Calculated properties

1. N2S3O (Cc): r2SCAN+rVV10 bulk elastic modulus 12 GPa
2. ScZr3N (Pmn21): r²SCAN bulk elastic modulus 107 GPa
3. tarapacaite (dipotassium chromate): r2SCAN+rVV10 bulk elastic modulus 34 GPa; vs measured: bulk modulus = 26 GPa
4. TiNb₅C₆ (No. 12): LDA bulk elastic modulus 326 GPa
5. Y₆ZnGe₂S₁₄ (No. 143): r²SCAN bulk elastic modulus 64 GPa
6. Ba₈NiNb₇O₂₈ (No. 8): r²SCAN bulk elastic modulus 48 GPa
7. Mg₁₄Ag₁₃ (No. 221): r²SCAN bulk elastic modulus 69 GPa
8. BaAl(BO3)F2 (P-62c): r2SCAN+rVV10 bulk elastic modulus 85 GPa
9. Pd₅HgSb (No. 123): r²SCAN bulk elastic modulus 145 GPa
10. VFe₃Al₂ (No. 65): r²SCAN bulk elastic modulus 110 GPa
11. La₃Zn₉Al₂ (No. 71): r2SCAN+rVV10 bulk elastic modulus 75 GPa
12. Sc₄HfN₄ (No. 87): GGA-PBEsol bulk elastic modulus 181 GPa
13. AgAuTe₄ (No. 13): r2SCAN+rVV10 bulk elastic modulus 36 GPa; vs measured: bulk modulus = 41.1 GPa (low-pressure monoclinic P2/c, single crystal, 300 K, high-pressure XRD)
14. Y₃BiO₇ (No. 63): r²SCAN bulk elastic modulus 157 GPa
15. Rh₃BSb (No. 194): r²SCAN bulk elastic modulus 200 GPa
16. NbNi₂Se₃ (No. 11): GGA-PBEsol bulk elastic modulus 33 GPa
17. La₄Rh₃ (No. 220): r²SCAN bulk elastic modulus 61 GPa
18. BaCu₃Se₃ (No. 223): r2SCAN+rVV10 bulk elastic modulus 69 GPa
19. CsErZnO₃ (No. 63): r²SCAN bulk elastic modulus 58 GPa
20. ordered ScTe₀.₂₅Se₀.₇₅ (No. 47): r²SCAN bulk elastic modulus 81 GPa
21. Co₂N (dicobalt nitride) (No. 123): r²SCAN bulk elastic modulus 205 GPa
22. Hg₃TeI₄ (No. 9): r2SCAN+rVV10 bulk elastic modulus 15 GPa
23. BiMg₂O₂(PO₄) (No. 63): r²SCAN bulk elastic modulus 97 GPa
24. monoclinic Dy2O3 (C2/m): r²SCAN bulk elastic modulus 161 GPa; vs measured: Dy2O3 (Ia-3): bulk modulus = 150 GPa (293 K)